Computed values

When InAl3Sb4 [Pmm2] (+1.6% uniaxial strain along [100], other dimensions held) is calculated with hybrid DFT (HSE06), the theoretical minimum direct band gap is 1.465 eV.
We ran DD-r²SCANH on rhombohedral In3 N7 Sc4 [R3m] (-4.5% strain along [0001], no Poisson relaxation) and found that its theoretical minimum direct band gap is 2.690 eV.
We ran DFT (r2SCAN) on orthorhombic Al6 As4 P1 Sb1 [Pmm2] and found that its theoretical minimum direct band gap is 1.350 eV.
When rhombohedral Al1 B1 P2 [R3m] (+1% uniaxial strain parallel to [0001]) is calculated with WC, the theoretical minimum direct band gap is 1.502 eV.
We ran r²SCAN-L on rhombohedral Al1 Na1 Se2 [R3m] and found that its theoretical minimum direct band gap is 2.447 eV.
When orthorhombic Au1 Ba6 Bi3 Cu2 [Immm] is calculated with hybrid DFT (HSE06), the theoretical minimum direct band gap is 0.795 eV and the reciprocal of the direction-averaged inverse hole effective mass is 0.298 mₑ.
When rhombohedral As1 Ba1 I1 Zn1 [R-3m] is calculated with mTASK, the theoretical minimum direct band gap is 1.012 eV.
We ran r²SCAN+SOC on cubic Au1 Ba2 P1 [Fm-3m] and found that its theoretical minimum direct band gap is 1.086 eV.
When orthorhombic Ga1 O4 Ta1 [Cmmm] is calculated with QSGW, the theoretical minimum direct band gap is 4.699 eV.
When HfSi2GeO8 [Cmm2] (at 3 GPa) is calculated with DFT (r2SCAN), the theoretical minimum direct band gap is 3.530 eV.
When rhombohedral Al3 Ga1 N4 [R3m] is calculated with mTASK, the theoretical minimum direct band gap is 4.436 eV. Measurements on Al3 Ga1 N4 (alloy, P63mc) find a band gap of 5.2 eV (film, doped, 295 K, photoluminescence).
When monoclinic Cl5 F3 Pt2 [Cm] is calculated with evGW@r²SCAN, the theoretical minimum direct band gap is 3.057 eV.
We ran hybrid DFT (HSE06) on rhombohedral Ba6 Mg1 Se8 Zn1 [R32] and found that its theoretical minimum direct band gap is 2.735 eV.
We ran HSE12+SOC on AcScWO6 [P312] and found that its theoretical minimum direct band gap is 5.160 eV.
When cubic antiperovskite Ca3GeO (+0.75% uniaxial strain parallel to [001]) is calculated with hybrid DFT (HSE06), the theoretical minimum direct band gap is 0.467 eV, the E_strain is 0.457 meV/atom and the uniaxial normal stress (compression negative) is 0.922 GPa. Measurements on unstrained Ca3GeO (Imma) find a band gap of 0.8 eV (powder, diffuse reflectance).
We ran N12-SX on triclinic O2 S1 [P1] (at a pressure of 0.5 GPa) and found that its theoretical minimum direct band gap is 4.840 eV.